1. Sc2Sn2O7 in Fd-3m, under 6 GPa pressure: GGA-PBEsol lattice constant a 9.982 Å, density 5.868 g/cm³, mean distance to the nearest neighbour 2.058 Å, shortest distance from O to its first shell of neighbours 2.019 Å, longest distance from O to its first shell of neighbours 2.161 Å, change in volume -2.977 %
2. CuTaS3 in Pnma, (001) plane strained biaxially by +2.4%: GGA-PBEsol lattice constant a 9.606 Å, lattice constant b 3.552 Å, lattice constant c 11.48 Å, density 5.776 g/cm³, mean distance to the nearest neighbour 2.274 Å, shortest distance from S to its first shell of neighbours 2.258 Å [observed: CuTaS3 (Pnma): a = 9.49, b = 3.53, c = 11.82 Å (diffraction, on the paper's own axes)]
3. PtSSe, 2D form: DFT-LDA lattice constant a 3.585 Å, lattice constant b 6.216 Å, mean distance to the nearest neighbour 2.400 Å, height between the outermost atoms 2.605 Å
4. B2 CoAl: GGA-PBEsol lattice constant a 2.823 Å, density 6.343 g/cm³, mean distance to the nearest neighbour 2.445 Å, shortest distance from Co to another atom 2.445 Å [observed: a = 2.86 Å (CsCl type), density = 6.14 g/cm³ (B2, from lattice parameters)]
5. CuAu-ordered In0.5Ga0.5P, (001) plane strained biaxially by +2%: GGA-PBE lattice constant a 4.123 Å, lattice constant c 5.653 Å, density 4.260 g/cm³, mean distance to the nearest neighbour 2.468 Å, shortest distance from P to its first shell of neighbours 2.435 Å, longest distance from P to its first shell of neighbours 2.567 Å
6. BaAl2ZrO6 in I-42m: r²SCAN lattice constant a 5.312 Å, lattice constant c 7.602 Å, density 5.861 g/cm³, mean distance to the nearest neighbour 2.017 Å
7. MnP-type IrSi, under 7.5 GPa pressure: r²SCAN lattice constant a 5.518 Å, lattice constant b 3.176 Å, lattice constant c 6.269 Å, density 13.32 g/cm³, mean distance to the nearest neighbour 2.394 Å, shortest distance from Si to its first shell of neighbours 2.394 Å [observed: IrSi (Pnma): a = 5.546 Å (powder, on the paper's own axes); IrSi (Pnma) at ambient pressure: density = 13.065 g/cm³ (X-ray)]
8. β-Pt2Si, (0001) plane strained biaxially by -3%: GGA-PBEsol lattice constant a 6.292 Å, lattice constant c 3.720 Å, density 16.34 g/cm³, mean distance to the nearest neighbour 2.378 Å, shortest distance from Pt to its first shell of neighbours 2.326 Å, longest distance from Pt to its first shell of neighbours 2.858 Å [observed: unstrained Pt2Si (hP9, P-62m): a = 6.43 Å; unstrained Pt2Si (β, Fe2P type, P-62m): density = 16.271 g/cm³ (X-ray density)]